r2SCAN+U gives TiO (Pm-3m) a ρ of 4.66 g/cm3 and a N(EF) of 0.355 per eV per atom. As measured, TiO (rock salt, Fm-3m) has a density of 4888 kg/m³.
HSE06 gives orthorhombic Fe₂Se₃ (Pmmn, orthorhombic) a computed energy band gap of 1.48 eV.
PBEsol predicts that orthorhombic LuFeAl₂ (Cmcm, orthorhombic) has a formation energy from the elements of -0.36 eV/atom.
r2SCAN gives trigonal Ti₈TaTlSi₂C₆ (P-3m1, trigonal) a ρ of 6.56 g/cm3, a decomposition energy (negative if stable) of 24 meV/atom, an atomisation energy per atom of 6.56 eV/atom and a N(EF) of 0.31 per eV per atom.
r2SCAN+rVV10 gives SiSeF8 (P1) a ρ of 3.10 g/cm3, a decomposition energy (negative if stable) of 17 meV/atom and an atomisation energy per atom of 4.06 eV/atom.
r2SCAN+rVV10 gives triclinic PtZrIrS₅ (P-1, triclinic) an atomic volume of 20.0 A^3/atom.
r2SCAN+U predicts that BaMgVF6 (C2) has a formation energy from the elements of -3.66 eV/atom.
r2SCAN predicts that orthorhombic MnFe₁₁B₆ (Fmm2, orthorhombic) has a maximum magnetic moment on an individual atom of 2.61 Bohr magnetons, a magnetization of 1.99 T, an absolute spin polarisation at the Fermi level of 43 % and an E(lowest non-FM order) − E(FM) of 121 meV per magnetic atom.
r2SCAN+rVV10 gives monoclinic Nb₂VTe₄ (P2₁/m, monoclinic) a K0 of 55 GPa.
PBEsol+DMFT at 600 K with J = 0.57 eV and a fixed double counting predicts that tetragonal Ta₃Mn₃C (P4/mmm, tetragonal) (j: 0.57, double counting: fixed, bands: pbesol, kelvin: 600) has a magnetic-ion PDOS normalized to the total DOS at the poorer DMFT gap edge (0 when the gap is absent or determined by a wide band) of 0.00 %.
r2SCAN+rVV10 gives Sc2SnO5 (P21/c) a computed energy band gap of 4.51 eV.
r2SCAN predicts that MoRh8 (I4/mmm) has a formation energy from the elements of -0.14 eV/atom.
r2SCAN gives alpha-LiAlH4 (P21/c) an atomic volume of 11.2 A^3/atom. As measured, LiAlH4 (P21/c) has a volume of 11.47 Å³/atom (diffraction).
r2SCAN+rVV10 predicts that a monoclinic Co₂Mn₃SiO₁₀(OH)₂(30-1) slab (P2/m, monoclinic) has a surface energy of 1.34 J/m².
the learned potential PET-MAD, at its own relaxed structure and not DFT's gives orthorhombic BaC (Amm2, orthorhombic) a V0 (MLIP-relaxed structure) of 28.83 A^3/atom, a formation energy from a machine learning potential at its own optimized geometries of -0.108 eV/atom and a machine-learned force field energy above the hull of competing phases at MLFF-optimised geometries of 33 meV/atom.
r2SCAN predicts that monoclinic BaLaSbO₅ (P2₁, monoclinic) has an atomic volume of 15.2 A^3/atom.